{"compound": "Y4V16B3C", "space_group": "P-6m2", "method": "DFT-PBE", "calculated gap between occupied and unoccupied bands at the sampled k-points (may overestimate the band gap, reported as 0 below 0.1 eV) [eV]": 0.00}
{"compound": "PdCrO₂", "space_group": "C2/m", "system": "under uniaxial strain of -1.5% in the [010] direction", "method": "HSE03", "calculated band gap [eV]": 0.00, "experiment": "unstrained PdCrO2 (R-3m): band gap = 0 eV (a metal, no gap)"}